{"compound": "MoVLa₂N₄", "space_group": "P-6m2, #187", "system": "+2% (0001) biaxial strain", "method": "PET-MAD-S 1.6 (machine-learned potential)", "average volume per atom [Å^3/atom]": 12.8}
{"compound": "HfZrBa₂O₆", "space_group": "P4/mmm, #123", "method": "DFT-PBE", "electron effective mass [m_0]": 0.52}
{"compound": "Al₂AsSb", "space_group": "P3m1, #156", "system": "-3% (0001) biaxial strain", "method": "PET-OMat-S (machine-learned potential)", "softest optical mode frequency at q = 0 (negative if unstable) [cm⁻¹]": 33.38}
{"compound": "AlGaInN₃", "space_group": "P3m1, #156", "method": "DFT-PBE", "remark": "doubtful", "hole conductivity effective mass (directional harmonic mean) [m_0]": 0.415}
{"compound": "GaAlAsBi", "space_group": "I2₁2₁2₁, #24", "method": "DFT-r2SCAN", "remark": "doubtful: the gap is so narrow that the bands may be inverted", "electron effective mass [m_0]": 0.02}
{"compound": "In3Al2GaSb3As3", "space_group": "Cm", "method": "HSE06+D3(BJ)", "calculated energy gap [eV]": 0.00}
{"compound": "CoAgCuPd", "space_group": "P3m1", "system": "+1.6% biaxial strain in the (0001) plane", "method": "SevenNet-l3i5 (machine-learned potential)", "ΔE vs. the undeformed cell [meV per atom]": 4.936, "⟨σ∥⟩ (tension positive) [GPa]": 3.069}
{"compound": "Ga₂InN₃", "space_group": "P6₃mc, #186", "system": "+3% [11-20] uniaxial strain", "method": "DFT-PBEsol", "calculated energy gap [eV]": 0.48}
{"compound": "fluorite-type CoSi2", "space_group": "Fm-3m", "system": "at 4.5 GPa", "method": "DFT-PBEsol", "electronic density of states near the Fermi level (within about 0.2 eV) [states/eV per atom]": 0.330, "mean magnitude of the group velocity on the Fermi surface [10⁵ m/s]": 7.679}
{"compound": "Sr5Hg4Al", "space_group": "P4/mmm", "method": "SevenNet-l3i5 (machine-learned potential)", "ΔEf [eV atom⁻¹]": -0.45}
{"compound": "MnCoO2", "space_group": "I41/amd", "method": "DFT-PBE", "average volume per atom [Å^3/atom]": 10.0}
{"compound": "WMoSe3Te", "space_group": "P3m1", "system": "-1.5% uniaxial strain along [1-100]", "method": "GW (G0W0 from LDA)", "remark": "doubtful", "calculated energy gap [eV]": 0.70}
{"compound": "HfMoN2", "space_group": "P-6m2", "system": "+0.75% shear strain between [11-20] and [0001]", "method": "DFT (LDA)", "electronic density of states near the Fermi level (within about 0.2 eV) [states/eV per atom]": 0.288, "mean magnitude of the group velocity on the Fermi surface [10⁵ m/s]": 2.573, "ΔE vs. the undeformed cell [meV per atom]": 0.394, "τ [GPa]": 1.589}
{"compound": "Ti₂ZrPb₃O₉", "space_group": "Pm, #6", "system": "+1% (010) biaxial strain", "method": "DFT (LDA)", "calculated Eg^dir [eV]": 2.227}
{"compound": "MgZnCl4", "space_group": "P-4m2", "system": "+2% uniaxial strain along [110]", "method": "HSE06@PBE", "calculated Eg^dir [eV]": 5.599}
{"compound": "V₂Se₅", "space_group": "Pbam, #55", "system": "at 3 GPa", "method": "DFT-PBEsol", "density [g/cm3]": 5.650, "average distance from each atom to its closest neighbor [Å]": 2.326, "shortest distance between vanadium and a neighbouring atom [Å]": 2.270}
{"compound": "Bi₂Sn₂Ni₃", "space_group": "Cm, #8", "method": "DFT (LDA)", "remark": "without LO-TO splitting", "top zone-centre optical mode [cm⁻¹]": 223}
{"compound": "beta-Ti", "method": "DFT-r2SCAN", "average volume per atom [Å^3/atom]": 17.2, "measured": "volume = 17.68 Å³/atom (298 K, diffraction)"}
{"compound": "Ge2SeTe", "system": "sheet, +3% biaxial strain in its plane", "method": "r2SCAN+rVV10", "calculated energy gap [eV]": 0.97}
{"compound": "Zn₂Mg₅O₇", "space_group": "C2/m, #12", "system": "+3% [010] uniaxial strain", "method": "r2SCAN+D4", "mean clamped-ion dielectric constant": 3.443, "zero-frequency electronic refractive index (directional average)": 1.855}
{"compound": "MoWS₄", "space_group": "R3m, #160", "system": "(0001) biaxial strain, ε∥ = +2.4%, ε⊥ = 0", "method": "PBE+D3(BJ)", "electron effective mass [m_0]": 0.61}
{"compound": "SnSi7C8", "space_group": "P3m1", "system": "+0.8% biaxial strain in the (0001) plane", "method": "GFN1-xTB (tight binding)", "ΔE vs. the undeformed cell [meV per atom]": 2.230, "⟨σ∥⟩ (tension positive) [GPa]": 3.830}
{"compound": "BaTiO3", "space_group": "Pm-3m", "system": "on the lattice of PbTiO3", "method": "DFT-PBEsol", "remark": "doubtful", "softest optical mode frequency at q = 0 (negative if unstable) [cm⁻¹]": -64.29}
{"compound": "CdPbS₂", "space_group": "Pmn2₁, #31", "system": "at the lattice parameters of PbCdSe₂", "method": "rev-vdW-DF2", "average distance from each atom to its closest neighbor [Å]": 2.599, "mean distance between the sulfur site and the 3 closest atoms [Å]": 2.684}